| formula | space group | observed | theory | result |
|---|---|---|---|---|
| Nb$_3$In | Fm$\bar{3}$m, no. 225 | - | r²SCAN | E$_{form}$ 0.04 eV atom⁻¹ |
| BiB3O6 | R3 | BiB3O6 (C2): volume = 11.13 Å³/atom (diffraction) | HSE | cell volume per atom 12.5 Å³ per atom |
| K3PdF5 | C2/m | - | r2SCAN+rVV10 | E$_{form}$ -2.52 eV atom⁻¹ |
| ScRu$_2$In | Fm$\bar{3}$m, no. 225 | - | r²SCAN | E$_{form}$ -0.30 eV atom⁻¹ |
| Y$_2$Ti$_3$O$_9$ | Cc, no. 9 | - | r²SCAN | E$_{form}$ -3.56 eV atom⁻¹ |
| Ca$_3$Al$_4$Si$_4$ | Immm, no. 71 | - | r²SCAN | net spin moment 0.00 μ_B/atom |
| Li$_2$BeF$_4$ | Cmcm, no. 63 | - | r²SCAN | optical dielectric constant 1.93 |
| LiCuO | I4/mmm, no. 139 | - | HSE | calculated minimum direct band gap 3.01 eV |
| chalcopyrite ZnGeAs2 | I-42d | - | a fit to the RPA's screening (on r2SCAN's bands) | reciprocal screening length 1.20 Å⁻¹ |
| Ca$_3$Mg$_3$CuTl$_2$ | P$\bar{6}$2m, no. 189 | - | GGA-PBEsol | average linear CTE at 300 K from full quasi-harmonic PBEsol calculations 22.1 ×10⁻⁶ K⁻¹; fraction of the positive thermal expansion canceled by negative-Grüneisen modes at 300 K (PBEsol) 2 %; adiabatic dT/dP at T = 300 K (DFT-PBEsol) 11.0 K/GPa |
| POBr$_9$ | P2$_1$/m, no. 11 | - | r2SCAN+D4 | cell volume per atom 33.4 Å³ per atom |
| 2H-AgCoO$_2$ | - | - | r2SCAN+U | net spin moment 0.00 μ_B/atom |